Calculations on Ca2N [R-3m] (-0.75% biaxial strain in the (0001) plane) with PET-OMAD-S (machine-learned potential) yield a mean atomic volume of 24.4 Å³/atom. Measurements on unstrained Ca2N (R-3m) find a volume of 24.02 Å³/atom (298 K, diffraction).

With RPBE, we obtain for Nb4Si2CN [P-3m1] a mean atomic volume of 14.2 Å³/atom.

With r²SCAN, we obtain for Cd2SnSSe2 [I4mm] a mean atomic volume of 23.6 Å³/atom.

With EAM (force field), we obtain for AgAl3 [I4/mmm] a mean atomic volume of 16.7 Å³/atom.